First-principles data

Task: estimate the HSE12 result for the (010) surface of BaTeI (Immm) (9.7 Å film).
Answer: ionization potential 5.3 eV

Task: estimate the HSE06+D3(BJ) result for an atomically thin sheet of ZrSHBr (No. 160) (4-layer) (remark: doubtful).
Answer: ionization potential 7.3 eV

Q: What does r2SCAN meta-GGA give for the (100) surface of Mg3ZnO4 (P4/nmm) (6.0 Å film)?
A: The ionization potential is 4.7 eV.

Q: What does rVV10 give for an atomically thin sheet of Ge2PtS2Te2 (No. 12) (2-layer)?
A: The ionization potential is 5.8 eV.

Q: What does r2SCAN meta-GGA give for the (10-11) surface of CaZn2P2 (P-3m1) (9.2 Å film)?
A: The ionization potential is 5.1 eV.
When CaZn2P2 (P-3m1) is measured, the ionisation energy is 5 eV (powder, photoelectron yield spectroscopy).

Q: What does r2SCAN meta-GGA give for a (001) slab of Na2Cu2ZrS4 (No. 12) (6.5 Å thick)?
A: The ionization potential is 2.7 eV.

Task: estimate the r2SCAN meta-GGA result for a (11-20) slab of InAl2BAs4 (No. 160) (5.9 Å thick).
Answer: ionization potential 4.8 eV

Task: estimate the N12-SX result for a (010) slab of Ti2N2O (No. 36) (6.0 Å thick).
Answer: ionization potential 5.5 eV